Simulation summary

[PET-OMat-S+D3(BJ) (machine-learned potential)] rutile SnO2 (P42/mnm): volume = 12.4 Å³/atom [measured: volume = 11.92 Å³/atom (diffraction)]
[r2SCAN+D3(BJ)] Ta2Se (P4/nmm): volume = 18.7 Å³/atom [measured: volume = 18.67 Å³/atom (diffraction)]
[BEEF-vdW] PdPtAuCu2 (Cm): volume = 15.1 Å³/atom
[PET-OMAD-S (machine-learned potential)] Cu2SiSeS3 (P1): volume = 18.6 Å³/atom
[TM] La3Zn2Sn2 (Immm): volume = 27.6 Å³/atom
[DFT (r2SCAN)] Ta2PtCu3 (R-3m): volume = 14.1 Å³/atom
[vdW-DF3-opt1] La4Zn (I4/mmm): volume = 31.1 Å³/atom
[DFT-PBEsol] CSi5 (C2/m): volume = 16.4 Å³/atom
[DFT-PBEsol] Rb4Na2AsP (P-6m2): volume = 34.0 Å³/atom
[SevenNet-0 (machine-learned potential)] Ta2Ti2GeSi (P4mm): volume = 16.4 Å³/atom
[hybrid DFT (HSE06)] Ti2AuB2 (Cmmm): volume = 11.7 Å³/atom
[PET-OMat-S (machine-learned potential)] Pt3Sn2Pb (R32): volume = 21.6 Å³/atom
[DFT (r2SCAN)] Ca2BiBr (R-3m): volume = 33.0 Å³/atom
[MACE-MPA-0 (machine-learned potential)] BaPt3Ni2 (P6/mmm): volume = 18.0 Å³/atom
[MS-B86bl] HfSnS4 (Pnc2): volume = 22.5 Å³/atom
[DFT-PBEsol] PdAg5 (Cmmm), +1.6% biaxial strain in the (100) plane: volume = 16.4 Å³/atom
[optPBE-vdW] Dy2CuAu (Fm-3m): volume = 23.0 Å³/atom
[DFT (r2SCAN)] As2O3 (P31c), at 2.5 GPa: volume = 13.8 Å³/atom [measured: As2O3 (P21/c) at ambient pressure: volume = 16.25 Å³/atom (100 K, diffraction)]
[PET-OMat-S (machine-learned potential)] Ga3AlAs2Sb2 (P3m1): volume = 26.8 Å³/atom
[DFT (LDA)] C3S2 (Cmce), at 2 GPa: volume = 16.0 Å³/atom
[DFT (LDA)] NbNi3 (Pm-3n): volume = 11.8 Å³/atom [measured: NbNi3 (Pmmn): volume = 12.44 Å³/atom (diffraction)]
[mBEEF] Sn2OFBr (Cmme): volume = 21.0 Å³/atom
[vdW-DF-C09] CaCu4Tl (F-43m): volume = 15.5 Å³/atom
[r2SCAN+SOC] YbWF6 (Fm-3m): volume = 18.7 Å³/atom